Computed values

crystal  symmetry  system  functional  remark  result  experiment
ZrCu2Cd  Fm-3m  -  HSE  -  volume 16.3 Å³ per atom  -
VNb3CN3  P3m1  -  GGA-PBEsol  -  density of states within about 0.2 eV of the Fermi level 0.416 states/eV per atom; shear modulus (Hill average) 197.9 GPa; Young's modulus (Hill average) 493.1 GPa; elastic constant C11 560.4 GPa; elastic constant C12 219.0 GPa; elastic constant C13 139.7 GPa  -
Sr2Sb2O5  C2/m  -  DFT-LDA  doubtful: it relaxed to a cell whose proportions differ from the given one's by over 8%  volume 16.4 Å³ per atom  -
Ti2Ru3In  P4/mmm  -  HSE  -  computed band gap 0.00 eV  -
SnCd2Hg2Se5  I-4m2  -  AK13  -  mean electron effective mass 0.24 electron masses  -
CuTlGeS4  I-4  -  HSE  -  computed smallest direct gap 1.554 eV  -
MnGa  Cmcm  -  GGA-PBEsol  -  density of states within about 0.2 eV of the Fermi level 0.540 states/eV per atom; mean Fermi velocity 3.701 10⁵ m/s; spin polarisation near the Fermi level -8.26 %; largest spin moment on one atom 2.534 μB  -
magnesium silicon nitride  R-3m  -  r²SCAN  -  volume 13.2 Å³ per atom  -
Rb2MgCdF6  Fm-3m  +1.5% biaxial strain in the (001) plane  HSEsol  -  computed smallest direct gap 7.064 eV  -
TiRhAs  F-43m  -  DFT-LDA  -  formation energy -0.91 eV per atom  -
Pt3STe3Se2  R3  -  r²SCAN  -  computed band gap 0.00 eV  -
Ti3MoIn2  P4/mmm  -  PET-MAD-S 1.6 (machine-learned potential)  -  volume 18.0 Å³ per atom  -
BeTe  P42/mnm  -  HSE  without LO-TO splitting  highest zone-center phonon frequency 518 cm⁻¹  BeTe (F-43m): highest zone-centre phonon = 461 cm⁻¹ (film, Raman scattering)
VCuAl2  P4/mmm  -  PET-OMAD-S (machine-learned potential)  -  formation energy -0.26 eV per atom  -
ZnO  P3m1  -1.2% biaxial strain in the (0001) plane  PET-OMat-S (machine-learned potential)  -  energy relative to the unstrained cell 2.493 meV/atom; mean in-plane stress, positive in tension -2.721 GPa  -
GaBi3Se3Te3  Pm  -  rVV10  without LO-TO splitting  highest zone-center phonon frequency 187 cm⁻¹  -
ordered Mg0.25Cd0.5Zn0.25Se  Pm  at 2 GPa  r²SCAN+D3(BJ)  -  mean electronic relative permittivity 5.705; long-wavelength refractive index (mean over directions) 2.389  -
CuInSn  P4/nmm  -  PET-OMat-S (machine-learned potential)  without LO-TO splitting  highest zone-center phonon frequency 151 cm⁻¹  -
BSi2As  I-42d  +1.5% biaxial strain in the (001) plane  PBEsol+D3  without LO-TO splitting  highest zone-center phonon frequency 745 cm⁻¹  -
TiCoAgCu  P4mm  -  GGA-PBEsol  -  lowest optical phonon at the zone centre (negative if imaginary) 129.6 cm⁻¹  -
B2 cobalt aluminide  -  -  GGA-PBEsol  -  density 6.341 g/cm³; mean distance to the nearest neighbour 2.445 Å; lattice constant a 2.823 Å; mean distance from the Co site to its 14 nearest neighbours 2.607 Å  density = 6.04 g/cm³, a = 2.86 Å
cubic dizirconium carbide  -  -  DFT-LDA  doubtful: it includes the strain energy of another functional's geometry  formation energy -0.68 eV per atom  -
CsNa2RhCl6  R-3  at 8 GPa  HSE  -  computed band gap 3.62 eV  -
strontium titanate  P21/m  -3% uniaxial strain along [001]  GGA-PBEsol  -  energy relative to the unstrained cell 2.767 meV/atom; uniaxial stress, positive in tension -1.779 GPa  -
ScAl4P5  I-4  -  HSE  -  formation energy -0.78 eV per atom  -
TiRh5  Cmmm  at 10 GPa  GGA-PBEsol  without LO-TO splitting  highest zone-center phonon frequency 281 cm⁻¹  -
silica  C2221  -  TASK  -  computed band gap 8.75 eV  SiO2 (quartz, P3121): band gap = 9.0 eV (approximate)
Nb6CN5  P-6m2  -  SOGGA  -  volume 10.7 Å³ per atom  -
ordered Ga0.25Al0.75N  P3m1  -0.75% uniaxial strain along [0001]  HSE  -  computed smallest direct gap 4.802 eV  Ga0.25Al0.75N (alloy, P63mc): band gap = 5.2 eV (film, doped, 295 K, photoluminescence)
Sc2ZnTiO6  R-3  -  r²SCAN+D3(BJ)-ATM  -  hole mass (harmonic mean over directions) 1.095 m_e  -
Zr2MoAg  P4/mmm  -  r²SCAN  -  lowest optical phonon at the zone centre (negative if imaginary) 90.20 cm⁻¹  -
TiFeB2  Amm2  -  GGA-PBEsol  -  formation energy -0.69 eV per atom  -